According to r2SCAN+rVV10, SiP2S6 (R3, no. 146) has a volume of 21 Å³ per atom. According to r2SCAN+rVV10, LaSrO2I (Cmcm, no. 63) has a volume of 24 Å³ per atom. According to r2SCAN+rVV10, K3Np3SnSe8 (R-3m) has a volume of 31 Å³ per atom. According to r²SCAN, Bi2ZnTi6 (P-62m, no. 189) has a volume of 19 Å³ per atom. At the r2SCAN+U level, CrCuNaCl6 (C2, no. 5) shows a volume of 23 Å³ per atom. According to r²SCAN, β-LiZnPO4·H2O has a volume of 10 Å³ per atom. Experiment gives it a volume of 10.40 Å³/atom (293 K, diffraction). According to r2SCAN+rVV10, Y10Os2Br15 (P-1) has a volume of 30 Å³ per atom. At the r2SCAN+rVV10 level, KSbOSe (Cc, no. 9) shows a volume of 26 Å³ per atom. According to r²SCAN, Ca3Pt8Au (R3m) has a volume of 18 Å³ per atom. At the r2SCAN+U level, Nb2Mn2Zn2O9 (P-3c1, no. 165) shows a volume of 11 Å³ per atom. As measured, Nb2Mn2Zn2O9 (P3c1) has a volume of 11.46 Å³/atom (diffraction). According to r²SCAN, AcSO4F (C2/m, no. 12) has a volume of 17 Å³ per atom. At the r2SCAN+U level, Cu2V3WP6O24 (P1, no. 1) shows a volume of 13 Å³ per atom. According to r²SCAN, Ti2Co3Sn2 (R3m) has a volume of 15 Å³ per atom. At the r²SCAN level, CoZr2 (Cmcm, no. 63) shows a volume of 19 Å³ per atom. Measurements on CoZr2 (I4/mcm) find a volume of 18.62 Å³/atom (diffraction). At the r²SCAN level, Al4Au3Cu4 (I4/mmm, no. 139) shows a volume of 14 Å³ per atom. At the r²SCAN level, In2Ir2Co2MnTi (P-4m2, no. 115) shows a volume of 15 Å³ per atom. At the r²SCAN level, Sn3PtLa2 (Pmm2, no. 25) shows a volume of 28 Å³ per atom. According to r²SCAN, InPt3Pd3 (P63/m, no. 176) has a volume of 16 Å³ per atom. At the r²SCAN level, InNb8 (I4/mmm, no. 139) shows a volume of 18 Å³ per atom. At the r²SCAN level, In4Ir2Zr5 (Pbam, no. 55) shows a volume of 21 Å³ per atom. According to r2SCAN+rVV10, ordered K0.2Na0.8Br (C2/m, no. 12) has a volume of 27 Å³ per atom. According to r2SCAN+rVV10, RbN2H6Te (C2/c, no. 15) has a volume of 14 Å³ per atom. According to r2SCAN+U+rVV10, NiCaKCl6 (C2, no. 5) has a volume of 27 Å³ per atom. At the r2SCAN+rVV10 level, NaRhBr4 (C2/m) shows a volume of 26 Å³ per atom.